DFT results

According to PBEsol, trigonal TiSiC$_2$ (P3m1) (ε$_{biax}$ = +0.75% in the (0001) plane) has a hole mass (harmonic mean over directions) of 0.339 m_e, an energy relative to the unstrained cell of 1.108 meV/atom and a mean in-plane stress, positive in tension of 2.067 GPa.
According to PBE+D3(BJ), RbSn2PCl6 (P4/mmm) (+2.4% biaxial strain in the (100) plane) has a theoretical band gap of 0.00 eV.
At the PBEsol level, a sheet of MoS2 (-2.4% biaxial strain in its plane) shows a mean distance to the nearest neighbour of 2.376 Å, a height between the outermost atoms of 3.172 Å, a shortest distance from S to its first shell of neighbours of 2.376 Å and a longest distance from S to its first shell of neighbours of 2.376 Å.
According to PBEsol, IrCu (C2/m) has a theoretical band gap of 0.00 eV.
According to PBEsol, a two-dimensional (2D) nanosheet of MoSSe (+1.5% in-plane uniaxial strain perpendicular to the shortest lattice vector, other dimensions fixed) has an energy relative to the unstrained cell of 2.383 meV/atom and a uniaxial stress, positive in tension of 1.850 N/m.
At the r²SCAN level, monoclinic Ti$_7$NiSi$_8$ (Pm) (ε$_{biax}$ = +1.2% in the (001) plane) shows a volume of 14.6 Å³ per atom.
At the PBEsol level, LiInS2 (Pmmm) (remark: without LO-TO splitting) shows a top optical phonon of 324 cm⁻¹. In experiments on LiInS2 (Pna21), the highest zone-centre phonon is 400 cm⁻¹ (at room temperature, by infrared reflectivity, on a single crystal).
According to PBE0+D3(BJ)-ATM, monoclinic Sc$_5$GaN$_6$ (C2/m) has a theoretical smallest direct gap of 2.547 eV.
According to optB88-vdW, CrSi2 (P6422) (-1.2% uniaxial strain along [0001]) has a hole mass (harmonic mean over directions) of 1.105 m_e. When unstrained CrSi2 (C40, P6222) is measured, the hole mass is 5 m_e (density-of-states, approximate).
According to PBEsol, orthorhombic Rb$_2$Ag$_2$Ti$_2$PN$_3$ (Fmm2) has a density of 4.531 g/cm³, a mean distance to the nearest neighbour of 2.264 Å, a lattice constant a of 7.645 Å, a lattice constant b of 7.711 Å, a lattice constant c of 13.81 Å and a mean distance from the Ag site to its 4 nearest neighbours of 2.224 Å.
At the PET-OMat-S (machine-learned potential) level, tetragonal MgCdS$_2$ (P4/mmm) shows an energy of formation of -0.95 eV per atom.
At the HSE06@PBE level, orthorhombic RbPbI$_2$Br (Pmmm) (P = 1.5 GPa, initial space group P21/m) shows a theoretical band gap of 2.47 eV.
According to r²SCAN, Sr2TiVO6 (P4/mmm) has a volume of 11.7 Å³ per atom.
At the WC level, monoclinic Cs$_2$FeGaS$_4$ (C2) ((001)-plane biaxial strain: +3%, cell clamped out of plane) (remark: doubtful) shows a mean electron mass of 4.09 electron masses.
At the WC level, hexagonal tungsten trioxide (P6/mmm) shows an energy relative to the P4/nmm structure of 19.22 meV/atom.
According to r²SCAN, Co6TaGeSi (P-6) has a theoretical band gap of 0.00 eV.
At the PBEsol level, half-Heusler ScNiBi shows a volume of 19.6 Å³ per atom.
At the r²SCAN level, BiScAl2O6 (I-42m) (remark: without LO-TO splitting) shows a top optical phonon of 781 cm⁻¹.
At the PW91 level, tetragonal Sr$_2$NbSnO$_6$ (P4/mmm) shows a bulk modulus of 113 GPa.
At the r²SCAN level, half-Heusler HfNiSi ((001)-plane biaxial strain: +3%, cell clamped out of plane) shows a theoretical smallest direct gap of 1.379 eV.
According to PET-OMAD-S (machine-learned potential), ScYN2 (C2/m) has a volume of 12.8 Å³ per atom.
According to r2SCAN+rVV10, monoclinic Se$_2$S (C2) ((001)-plane biaxial strain: -3%, cell clamped out of plane) has a theoretical band gap of 1.35 eV.
According to PBE, rock-salt potassium hydride has a volume of 23.1 Å³ per atom. In the lab, KH (Fm-3m) shows a volume of 23.15 Å³/atom (diffraction).
According to PBEsol, cubic double perovskite strontium chromium rhenium oxide (ε$_{biax}$ = -1.2% in the (111) plane) (remark: doubtful) has a lattice constant a of 7.732 Å, a density of 7.322 g/cm³, a mean distance to the nearest neighbour of 2.080 Å, a shortest distance from Sr to its first shell of neighbours of 2.713 Å, a longest distance from Sr to its first shell of neighbours of 2.761 Å and a strain normal to the (111) plane of 1.073 %. Measurements on unstrained Sr2CrReO6 (Fm-3m) find a = 7.815 Å (powder, X-ray diffraction).